Computed values

Q: What does PBEsol give for WC-type NbN [P-6m2] (remark: doubtful)?
A: The Drude plasma energy (along c) is 1.403 eV.
In experiments on NbN (Fm-3m), the plasma energy is 9.15 eV (film, Drude-Lorentz fit to a published dielectric function).

Q: What does PBEsol give for VTaCN [P3m1, trigonal] (on the lattice of TaNbCN)?
A: The Drude plasma energy (along c) is 4.514 eV, the resistivity times mean free path, ρλ (mean over directions) is 11.46 10⁻¹⁶ Ω m², the resistivity times mean free path, ρλ (in the basal plane) is 14.66 10⁻¹⁶ Ω m² and the resistivity times mean free path, ρλ (along c) is 7.979 10⁻¹⁶ Ω m².

Q: What does r²SCAN give for AlCuHf₂ [P4/mmm, tetragonal] (remark: doubtful)?
A: The Drude plasma energy (along c) is 3.404 eV and the resistivity times mean free path, ρλ (along c) is 24.89 10⁻¹⁶ Ω m².

Q: What does PBEsol give for rock-salt ZrC [Fm-3m] (+0.75% biaxial strain in the (001) plane) (remark: doubtful)?
A: The Drude plasma energy (along c) is 3.137 eV.